| Formula | Space group | System | Method | Remark | Result | experimental value |
|---|---|---|---|---|---|---|
| Nb1 O2 | No. 141 | +1.5% [001] uniaxial strain | DFT-PBEsol | - | volume 11.8 Å³/atom | unstrained Nb1 O2 (I41/a): volume = 11.69 Å³/atom (diffraction) |
| Ba2 Bi2 Zn1 | No. 72 | - | PET-MAD-S 1.6+D3(BJ) (machine-learned potential) | - | volume 37.3 Å³/atom | volume = 36.96 Å³/atom (200 K, diffraction) |
| ScInN2 | R-3m | -1.5% uniaxial strain along [0001] | DFT-PBE | - | static k value 47.6 | - |
| ordered SnSe₁.₂₅S₀.₇₅ | No. 8 | -0.5% [100] uniaxial strain | DFT-PBE | doubtful | direction-averaged hole mass mh (harmonic mean) 0.662 mₑ | - |
| hexagonal-diamond Ge | No. 194 | - | PET-OMAD-S (machine-learned potential) | - | Hill-averaged shear modulus GH 41.93 GPa; Hill-averaged Young's modulus 102.1 GPa; C11 120.2 GPa; C12 33.39 GPa; C13 26.67 GPa; C33 127.7 GPa | Ge (Fd-3m): shear modulus = 54.8 GPa, Young's modulus = 133 GPa (single crystal, 298 K, whisker, along its axis) |
| ordered ReS₁.₅Se₀.₅ | - | free-standing 2D crystal | DFT-PBEsol | doubtful | electron work function 4.67 eV | - |
| N2 O1 Si1 Zr1 | No. 8 | - | DFT-PBE | - | direction-averaged hole mass mh (harmonic mean) 1.420 mₑ | - |
| Al2 Co1 Ni2 Ti1 | No. 38 | +0.8% [010] uniaxial strain | MACE-MPA-0 (machine-learned potential) | - | E_strain 0.421 meV/atom; uniaxial stress (+ tensile, − compressive) 1.367 GPa | - |
| ordered Hf₀.₂₅Zr₀.₂₅Ti₀.₅O₂ | No. 21 | -3% [010] uniaxial strain | mBJ | doubtful | direction-averaged hole mass mh (harmonic mean) 2.727 mₑ | - |
| Cl6 Cs2 Ge1 Hg1 | No. 38 | +1.5% [001] uniaxial strain | PET-OMAD-S (machine-learned potential) | - | volume 29.4 Å³/atom | - |
| Al1 Ga1 In1 N3 | No. 186 | - | DFT-PBEsol | - | electron effective mass m* 0.14 mₑ | - |
| TaMo3N4 | P-3m1 | - | DFT-PBE | - | density of states N(E) averaged over approximately EF ± 0.2 eV 0.382 states/eV per atom | - |
| Li3In | Fm-3m | on the lattice of Li3Hg | DFT-PBEsol | - | C44 31.47 GPa; isotropic Poisson ratio (VRH) 0.272; longitudinal acoustic velocity (polycrystalline average) 4.104 km/s; aggregate shear-wave velocity VS 2.298 km/s; Debye temperature from elastic wave velocities 297.7 K | - |
| zinc-blende SiC | - | uniaxial ε_[001] = +2%, ε⊥ = 0 | GW (G₀W₀@LDA) | - | theoretical minimum direct energy gap 5.664 eV | unstrained SiC (cubic, F-43m): smallest direct gap = 6.0 eV (300 K) |
| Ge3 Ru6 Si3 Zr1 | No. 187 | - | PW91 | doubtful: it includes the strain energy of another functional's geometry | E_f -0.21 eV per atom | - |
| Al1 C4 Nb6 Si1 | No. 187 | +4.5% [11-20]/[1-100] shear strain | DFT-r2SCAN | - | theoretical band gap Eg 0.00 eV | - |